{"formula": "B2AsSb", "sg": "P3m1, no. 156", "case": "(0001) plane strained biaxially by -2.4%", "xc": "GW (G₀W₀@PBEsol)", "computed lowest direct bandgap [eV]": 2.165}
{"formula": "AlB3N4", "sg": "Imm2", "case": "at 0.5 GPa", "xc": "PBE+D2", "computed lowest direct bandgap [eV]": 2.745}
{"formula": "MoSSe", "sg": "P-3m1, no. 164", "case": "+4.5% uniaxial strain parallel to [0001]", "xc": "PBE0", "computed lowest direct bandgap [eV]": 2.949}
{"formula": "Mg3GeO4", "sg": "Cm", "xc": "PBE0@PBE", "computed lowest direct bandgap [eV]": 4.397}
{"formula": "Sn4S5Se3", "case": "two-dimensional (2D) nanosheet, biaxial strain ε∥ = +1.2%", "xc": "HSE06@PBE", "computed lowest direct bandgap [eV]": 1.837}
{"formula": "NbTaNa2O6", "sg": "P4/mmm, no. 123", "xc": "HSE06@PBE", "computed lowest direct bandgap [eV]": 3.914}
{"formula": "WS2", "sg": "P63/mmc", "case": "+4.5% uniaxial strain along [1-100], other dimensions held", "xc": "GFN1-xTB (tight binding)", "computed lowest direct bandgap [eV]": 1.788, "experiment": "unstrained WS2 (P63/mmc): smallest direct gap = 2.0 eV (300 K, A exciton transition energy, exciton binding not added)"}
{"formula": "1T-SnSe2", "sg": "P-3m1, no. 164", "case": "[1-100] axis strained by +2%, remaining dimensions unchanged", "xc": "HSE06@PBE", "computed lowest direct bandgap [eV]": 1.271, "experiment": "unstrained SnSe2 (CdI2 type (C6), P-3m1): smallest direct gap = 1.62 eV (direct transition, optical absorption)"}
{"formula": "WMoS2Se2", "sg": "P-6m2", "case": "-1.5% biaxial strain in the (0001) plane", "xc": "PBE+D3(BJ)", "computed lowest direct bandgap [eV]": 1.404, "experiment": "WMoS2Se2 (alloy, P63/mmc): optical gap = 1.74 eV (nanostructure, UV-Vis absorbance)"}
{"formula": "ScCuO2", "sg": "Fm-3m, no. 225", "case": "under 8 GPa", "xc": "HSEsol", "computed lowest direct bandgap [eV]": 4.258, "experiment": "ScCuO2 (3-layer polytype, R-3m) at ambient pressure: optical gap = 3.88 eV (powder, UV-vis absorption spectra)"}
{"formula": "Ba2CeSnO6", "sg": "P4/mmm", "xc": "HSE06 hybrid DFT", "computed lowest direct bandgap [eV]": 4.315}
{"formula": "Hf3SiO8", "sg": "C2/m", "xc": "DFT (PBE)", "computed lowest direct bandgap [eV]": 2.701}
{"formula": "GeO2", "sg": "I41/amd, no. 141", "xc": "DFT-LDA", "computed lowest direct bandgap [eV]": 2.850, "experiment": "GeO2 (rutile, P42/mnm): band gap = 4.68 eV (10 K, optical absorption)"}
{"formula": "Cd4TeSSe2", "sg": "P3m1, no. 156", "case": "(0001) plane strained biaxially by +3%", "xc": "DFT (PBEsol)", "remark": "doubtful: the gap is so narrow that the bands may be crossed or inverted", "computed lowest direct bandgap [eV]": 0.089}
{"formula": "CdSnO3", "sg": "R-3", "case": "on the lattice of ZnSnO3", "xc": "DFT-LDA", "computed lowest direct bandgap [eV]": 1.710, "experiment": "unstrained CdSnO3 (ilmenite, R-3): band gap = 3.07 eV"}
{"formula": "YGa2N3", "sg": "P-3m1", "xc": "DFT (PBE)", "computed lowest direct bandgap [eV]": 1.401}
{"formula": "SiGe", "sg": "R-3m, no. 166", "xc": "GW (G₀W₀@PBEsol)", "computed lowest direct bandgap [eV]": 1.044}
{"formula": "YSi2TaO8", "sg": "I-4m2, no. 119", "case": "+2% uniaxial strain parallel to [100]", "xc": "HSE06@PBE", "computed lowest direct bandgap [eV]": 5.448}
{"formula": "TaSbO5", "sg": "I4mm, no. 107", "xc": "DFT (PBE)", "computed lowest direct bandgap [eV]": 2.013}
{"formula": "AlInSc2O6", "sg": "R3, no. 146", "xc": "GW (G₀W₀@PBE)", "computed lowest direct bandgap [eV]": 5.449}
{"formula": "RuTe2", "sg": "Pa-3, no. 205", "xc": "DFT (PBE)", "remark": "doubtful: the gap is so narrow that the bands may be crossed or inverted", "computed lowest direct bandgap [eV]": 0.334}
{"formula": "NbNaO3", "sg": "R3m, no. 160", "xc": "GW (G₀W₀@LDA)", "computed lowest direct bandgap [eV]": 4.850, "experiment": "NbNaO3 (Pbcm): smallest direct gap = 4.45 eV (295 K, spectroscopic ellipsometry)"}
{"formula": "SnSi2O6", "sg": "C2, no. 5", "case": "under 3 GPa", "xc": "mBJ", "computed lowest direct bandgap [eV]": 5.853}
{"formula": "Ga2La3Lu3O10", "sg": "Fmm2, no. 42", "xc": "HSE06 hybrid DFT", "computed lowest direct bandgap [eV]": 1.569}